DFT results

1. Sc4S (R-3m): HSE06 hybrid DFT density of states within about 0.2 eV of the Fermi level 0.968 states/eV per atom, shear modulus (Hill average) 22.20 GPa, Young's modulus (Hill average) 59.88 GPa, elastic constant C11 131.5 GPa, elastic constant C12 39.95 GPa, elastic constant C13 26.77 GPa
2. Pb2SSe (R-3m): r2SCAN meta-GGA volume 28.0 Å³/atom
3. TiRhAs (F-43m), +2% uniaxial strain along [111]: HSE06 hybrid DFT volume 16.6 Å³/atom [experiment: unstrained TiRhAs (Pnma): volume 14.88 Å³/atom (diffraction)]
4. KHTe (P21/m): HSE06 hybrid DFT electron effective mass 0.37 m_e
5. TaRuRhAl (I-4m2): optB88-vdW density of states within about 0.2 eV of the Fermi level 0.341 states/eV per atom, mean Fermi velocity 5.464 10⁵ m/s
6. CsH2I (Pmmn): PBEsol+D3 (remark: without LO-TO splitting) highest zone-center phonon 4083 cm-1
7. ordered Ga0.5Al1.5NP (P3m1), +4.5% biaxial strain parallel to (0001): MACE-MPA-0 (machine-learned potential) lowest optical phonon at the zone centre (negative if imaginary) 90.60 cm⁻¹
8. AgAlS2 (silver aluminum disulfide) (R-3m): HSE06 hybrid DFT calculated band gap 2.64 eV [experiment: AgAlS2 (I-42d): band gap 3.13 eV (single crystal, room-temperature gap)]
9. In3AlSb2As2 (R3m), -1.2% biaxial strain in the (0001) plane: DFT (PBEsol) volume 29.4 Å³/atom
10. scheelite-type calcium tungsten oxide: r2SCAN meta-GGA static dielectric constant 10.3 [experiment: static permittivity 10 (ceramic, microwave frequency, sintered 1150 C)]
11. BaMgAsBr (P4/nmm), -2% biaxial strain in the (110) plane: HSE06 hybrid DFT volume 28.6 Å³/atom
12. 1T-manganese diselenide: DFT (PBEsol) magnetic moment 0.98 μB/atom [experiment: MnSe2 (P-3m1): saturation moment per atom 1.3 μB (monolayer, film, approximate, MBE-grown on GaSe-seeded GaAs)]
13. Ta4W2Mo3 (P-3m1): r2SCAN meta-GGA resistivity from phonons at 300 K (in the basal plane) 5.763 μΩ cm, resistivity from phonons at 300 K (along c) 7.382 μΩ cm, electron-phonon coupling constant λ 0.284, electrons' mean free path at 300 K 14.84 nm
14. NaCl-type magnesium selenide, shear strain of +5.4% between the [110] and [001] directions: DFT (PBEsol) lowest optical phonon at the zone centre (negative if imaginary) 188.7 cm⁻¹, mean lattice thermal conductivity at 300 K 9.594 W/(m K), mean lattice thermal conductivity at 300 K with a single isotope of each element 9.868 W/(m K)
15. Ir2CuPt (Fm-3m): PET-OMat-S (machine-learned potential) (remark: doubtful: the cell is unstable against strain in DFT) elastic constant C11 145.4 GPa, elastic constant C12 299.4 GPa, elastic constant C44 125.1 GPa
16. MgYZn2Ga (I-4m2), cell parameters taken from MgYZn2Pb: DFT (PBEsol) (remark: without LO-TO splitting) highest zone-center phonon 229 cm-1
17. Sc3Zn2In (P4/mmm): HSE06 hybrid DFT (remark: doubtful: it includes the strain energy of another functional's geometry) formation energy -0.45 eV/atom
18. NaCl-type barium monoxide, shear strain of +3% between the [001] and [110] directions: rigid-ion Morse (force field) energy relative to the unstrained cell 1.001 meV/atom, shear stress 0.514 GPa
19. ScSb2Se2S2Br (C2/m), uniaxially strained by +1% along [010]: SevenNet-0+D3(BJ) (machine-learned potential) volume 23.7 Å³/atom
20. ordered Mg0.5Zn0.5O (I41/amd), under 2.5 GPa: vdW-DF3-opt1 calculated smallest direct gap 3.233 eV [experiment: Mg0.5Zn0.5O (alloy, P63mc): band gap 4.5 eV (film)]
21. Ti6Ga2C (P4/mmm): DFT (PBEsol) density of states within about 0.2 eV of the Fermi level 1.014 states/eV per atom, shear modulus (Hill average) 81.61 GPa, Young's modulus (Hill average) 205.5 GPa, elastic constant C11 269.7 GPa, elastic constant C12 81.15 GPa, elastic constant C13 96.77 GPa
22. ZrNbMn2 (P4/mmm): r2SCAN meta-GGA density of states within about 0.2 eV of the Fermi level 0.617 states/eV per atom, mean Fermi velocity 4.550 10⁵ m/s, spin polarisation near the Fermi level -52.31 %, largest spin moment on one atom 0.645 μB
23. SrNbNO2 (P4mm): DFT (PBEsol) (remark: doubtful) mean electronic relative permittivity 5.748, long-wavelength refractive index (mean over directions) 2.397, birefringence (extraordinary less ordinary index) 0.102
24. LiCa2AgBr6 (R3), uniaxially strained by +3% along [1-100]: sX-LDA calculated smallest direct gap 4.360 eV